PdPt7Sn in Imm2 / MACE-MPA-0 (machine-learned potential) / average volume per atom 16.1 Å^3/atom
Ti8MoWCo6 in I4/mmm / DFT-PBEsol / average volume per atom 13.3 Å^3/atom
Pb3Hg5Te8 in P3m1 / PET-OMAD-S (machine-learned potential) / average volume per atom 38.5 Å^3/atom
Bi2RuFeO6 in P4/mmm, under 10 GPa pressure / CHGNet 0.3.0 (machine-learned potential) / average volume per atom 11.9 Å^3/atom
CsBi4Te6 in C2/m / DFT-r2SCAN / average volume per atom 38.2 Å^3/atom; vs observed: volume = 36.49 Å³/atom (293 K, diffraction)
NbMo2S3Se3 in P3m1, -0.5% uniaxial strain along [1-100] / rev-vdW-DF2 / average volume per atom 19.4 Å^3/atom
Nb2Ir3Co3 in P-6m2 / DFT-PBEsol / average volume per atom 13.3 Å^3/atom
Hf2N2Se in P63/mmc / SevenNet-l3i5 (machine-learned potential) / average volume per atom 15.0 Å^3/atom
CaCu in P6_3/mmc / DFT-r2SCAN / average volume per atom 26.5 Å^3/atom
TaNb4MoC3 in Cm / SevenNet-0 (machine-learned potential) / average volume per atom 14.1 Å^3/atom
Ti3Ta5 in P4/mmm / DFT-PBEsol / average volume per atom 17.1 Å^3/atom
SrMgSSe in R3m / DFT-HSE06 / average volume per atom 23.7 Å^3/atom
BaLa2Nb2O9 in I4/mmm, uniaxially strained by +1% along [100] / PET-MAD-S 1.6+D3(BJ) (machine-learned potential) / average volume per atom 14.0 Å^3/atom
LiSb3O4Br2 in Amm2, (100) in-plane biaxial strain of -2% / MACE-MPA-0 (machine-learned potential) / average volume per atom 17.7 Å^3/atom
RuPt2AgIr4 in R-3m / DFT-PBEsol / average volume per atom 14.9 Å^3/atom
calcite-type iron borate in R-3c, uniaxially strained by +2% along [0001] / DFT-r2SCAN / average volume per atom 9.0 Å^3/atom; vs observed: unstrained FeBO3 (R-3c): volume = 8.95 Å³/atom (diffraction)
potassium manganese chloride (KMnCl3) in Pm-3m, (111) in-plane biaxial strain of -1% / r2SCAN+rVV10 / average volume per atom 24.2 Å^3/atom
Nb2Mo5 in C2/m / DFT-HSE06 / average volume per atom 16.0 Å^3/atom
TiSnS2Se2 in Cm / rVV10 / average volume per atom 23.8 Å^3/atom
Fe3Pt2Ni in C2/m, at 9 GPa / DFT-r2SCAN / average volume per atom 12.7 Å^3/atom
TaTi2SiC4 in P3m1 / vdW-DF3-opt2 / average volume per atom 12.7 Å^3/atom
C6H14F2N2O10Sn2 in P-1, under 1 GPa pressure / r2SCAN+rVV10 / average volume per atom 9.0 Å^3/atom; vs observed: C6H14F2N2O10Sn2 (P-1) at ambient pressure: volume = 9.83 Å³/atom (diffraction)
WNi5PtCu5 in Cm, under 2.5 GPa pressure / DFT-PBEsol / average volume per atom 11.5 Å^3/atom
Ag2CuRu2 in I4/mmm / DFT-r2SCAN / average volume per atom 14.7 Å^3/atom